DFT results

## NbGa [Cmcm]
BEEF-vdW results
E_f: -0.30 eV per atom

## RbK4CuO2Se [P4/mmm]
DFT-HSE06 results
calculated smallest valence-to-conduction band gap at the same k-point: 2.614 eV

## MgTa2C [R3m]
DFT-PBEsol results
ρ × λ (directional average): 38.87 10⁻¹⁶ Ω m²
basal-plane ρλ: 44.76 10⁻¹⁶ Ω m²
ρ0 × λ (∥ c): 30.78 10⁻¹⁶ Ω m²
ν (Hill average): 0.260
polycrystalline P-wave velocity: 4.965 km/s
aggregate shear-wave velocity VS: 2.828 km/s

## LuRhAu2 [P4/mmm], on the lattice of ScRhAu2
PET-OMat-S (machine-learned potential) results
remark: without LO-TO splitting
maximum zone-center phonon frequency (no LO-TO splitting): 176 1/cm

## FrRb3I4 [Cmmm], on the lattice of FrK3I4
DFT-HSE06 results
calculated band gap Eg: 4.87 eV

## Cu2As [P4/nmm]
r2SCAN+rVV10 results
atomic volume: 13.8 Å³ per atom
observed: volume 14.21 Å³/atom (diffraction)

## InGa3Al3Sb7 [R3m]
DFT-PBEsol results
E_f: -0.10 eV per atom

## LiGeP [R3m]
PET-OMAD-S (machine-learned potential) results
lowest q = 0 optical phonon frequency ν_opt (minus sign if imaginary): 200.6 1/cm

## Hf3InN [Pmmm]
PET-OMAD-S (machine-learned potential) results
E_f: -0.92 eV per atom

## CsZnP [P-6m2]
LAK results
atomic volume: 29.5 Å³ per atom

## YAgOS [R-3m]
AM05 results
conduction-band effective mass: 0.40 m_e

## TiWTaC3 [P3m1]
DFT-PBEsol results
E_f: -0.54 eV per atom

## MgZn2Se3 [P31m]
DFT-r2SCAN results
remark: without LO-TO splitting
maximum zone-center phonon frequency (no LO-TO splitting): 298 1/cm

## SrCu4Sb2 [R-3m]
DFT-PBEsol results
E_f: -0.26 eV per atom

## In2Au2Ag [P-3m1]
DFT-PBEsol results
remark: without LO-TO splitting
maximum zone-center phonon frequency (no LO-TO splitting): 164 1/cm

## KAgH2 [C2/m]
DFT-r2SCAN results
atomic volume: 19.2 Å³ per atom

## ScBiO4 [P2/c]
DFT-PBEsol results
modulus of rigidity (Hill average): 63.50 GPa
E_Hill: 165.8 GPa
max. Γ phonon freq. (computed cell): 649.6 1/cm
ν (Hill average): 0.305
polycrystalline P-wave velocity: 5.688 km/s
aggregate shear-wave velocity VS: 3.013 km/s

## AlPdGa [P-6m2]
DFT-PBEsol results
atomic volume: 15.2 Å³ per atom

## K2N3I [P4/mbm]
DFT-PBEsol results
conduction-band effective mass: 0.64 m_e

## NaMoCl6 [R-3], uniaxial strain ε = +3% along [0001]
r2SCAN+SOC results
magnetic moment per atom: 0.12 μ_B/atom

## D1a WNi4
DFT (LDA) results
E_f: -0.15 eV per atom

## TiRe3S6Te2 [P3m1]
r2SCAN+D3(BJ) results
magnetic moment per atom: 0.08 μ_B/atom

## Co2AuSn2 [P3m1], at p = 3 GPa
revTPSS results
magnetic moment per atom: 0.25 μ_B/atom

## RbMgTeI [P3m1]
DFT-PBEsol results
remark: without LO-TO splitting
maximum zone-center phonon frequency (no LO-TO splitting): 268 1/cm

## CaCd2Sb2 [P-3m1], at p = 4 GPa
DFT-r2SCAN results
remark: without LO-TO splitting
maximum zone-center phonon frequency (no LO-TO splitting): 186 1/cm

## GeSi7C2 [R3m], at 6 GPa
MACE-MPA-0 (machine-learned potential) results
lowest q = 0 optical phonon frequency ν_opt (minus sign if imaginary): 59.50 1/cm

## RbSnInBr6 [P312]
GW (G₀W₀@r2SCAN) results
calculated band gap Eg: 3.85 eV

## ZnAu2Sn [Fm-3m]
DFT-HSE06 results
remark: without LO-TO splitting
maximum zone-center phonon frequency (no LO-TO splitting): 96 1/cm

## Rb2AuCuSe2 [C2/m], uniaxial strain ε = +2% along [001]
SevenNet-0 (machine-learned potential) results
strain energy per atom: 1.016 meV/atom
uniaxial stress (tension positive): 0.469 GPa

## RhPb2 [Fm-3m]
DFT-HSE06 results
max. Γ phonon freq. (computed cell): 135.6 1/cm

## YAgSSe [Cmm2]
rMS-RPBEl results
harmonic average of the effective mass of holes over crystal directions: 0.613 m_e
total-energy difference E − E_P21: 1.43 meV/atom

## ordered Mg0.75Zn0.25Se0.25Te0.75 [Cm], (100) in-plane biaxial strain of +1.5%, no out-of-plane cell relaxation
DFT-HSE06 results
calculated smallest valence-to-conduction band gap at the same k-point: 2.424 eV
strain energy per atom: 4.050 meV/atom
half-trace of the in-plane stress tensor (compression negative): 1.367 GPa